Calculated properties

| Formula | Space group | Case | Functional | Remark | Result | lab value |
|---|---|---|---|---|---|---|
| Pd | #225 | - | DFT-PBEsol | - | average DOS within approximately ±0.2 eV of the Fermi level 2.138 states/eV per atom; average electron speed at the Fermi level 2.968 10⁵ m/s; Drude ħω_p (rms average over x, y and z) 7.462 eV; bulk resistivity × MFP, directional mean 4.066 10⁻¹⁶ Ω m² | plasma energy = 5.46 eV (Drude fit by eye to infrared optical constants) |
| Ru$_{2}$Pt | #164 | - | DFT-PBEsol | - | average DOS within approximately ±0.2 eV of the Fermi level 1.023 states/eV per atom; average electron speed at the Fermi level 5.234 10⁵ m/s; Drude ħω_p (rms average over x, y and z) 8.072 eV; ω$_{p}$ (basal plane) 8.885 eV; free-carrier plasma energy in the c direction 6.131 eV; bulk resistivity × MFP, directional mean 4.701 10⁻¹⁶ Ω m² | - |
| alpha-Ta$_{2}$C | - | - | WC | - | average DOS within approximately ±0.2 eV of the Fermi level 0.237 states/eV per atom; average electron speed at the Fermi level 4.192 10⁵ m/s | - |
| white tin (Sn) | - | - | DFT-PBE | - | average DOS within approximately ±0.2 eV of the Fermi level 0.502 states/eV per atom; average electron speed at the Fermi level 12.35 10⁵ m/s; Drude ħω_p (rms average over x, y and z) 8.926 eV; ω$_{p}$ (basal plane) 9.242 eV; free-carrier plasma energy in the c direction 8.260 eV; bulk resistivity × MFP, directional mean 8.348 10⁻¹⁶ Ω m² | - |
| AlAg | #141 | - | DFT (LDA) | - | average DOS within approximately ±0.2 eV of the Fermi level 0.349 states/eV per atom; average electron speed at the Fermi level 9.961 10⁵ m/s | - |
| nickeline (NiAs) | P63/mmc | at 15 GPa | WC | - | average DOS within approximately ±0.2 eV of the Fermi level 0.469 states/eV per atom; average electron speed at the Fermi level 6.026 10⁵ m/s | - |
| CdPb2S2Se | I4/mmm | on the lattice of MgPb2S2Se | DFT-PBE | - | average DOS within approximately ±0.2 eV of the Fermi level 0.021 states/eV per atom | - |
| Sn$_{2}$CaSb$_{2}$ | #164 | - | DFT-PBE | - | average DOS within approximately ±0.2 eV of the Fermi level 0.531 states/eV per atom | - |
| Cu$_{3}$Pt | #221 | under 6 GPa pressure | DFT-PBE | doubtful | average DOS within approximately ±0.2 eV of the Fermi level 0.466 states/eV per atom; average electron speed at the Fermi level 5.152 10⁵ m/s | - |
| Ga$_{6}$La | #221 | - | DFT (r2SCAN) | doubtful: the average over energy may be far from the value at the Fermi level itself, and can even change the other way | average DOS within approximately ±0.2 eV of the Fermi level 0.777 states/eV per atom | - |
| MoTaC$_{2}$ | #187 | - | DFT (r2SCAN) | - | average DOS within approximately ±0.2 eV of the Fermi level 0.491 states/eV per atom; average electron speed at the Fermi level 3.774 10⁵ m/s; Hill-averaged shear modulus G$_{H}$ 190.2 GPa; modulus of elasticity (Hill average) 479.0 GPa; elastic stiffness c11 569.1 GPa; elastic stiffness c12 216.9 GPa | - |
| HfTiN2 | R3m | - | DFT (r2SCAN) | - | average DOS within approximately ±0.2 eV of the Fermi level 0.347 states/eV per atom; average electron speed at the Fermi level 5.109 10⁵ m/s; Drude ħω_p (rms average over x, y and z) 4.551 eV; ω$_{p}$ (basal plane) 4.623 eV; free-carrier plasma energy in the c direction 4.402 eV; bulk resistivity × MFP, directional mean 13.21 10⁻¹⁶ Ω m² | - |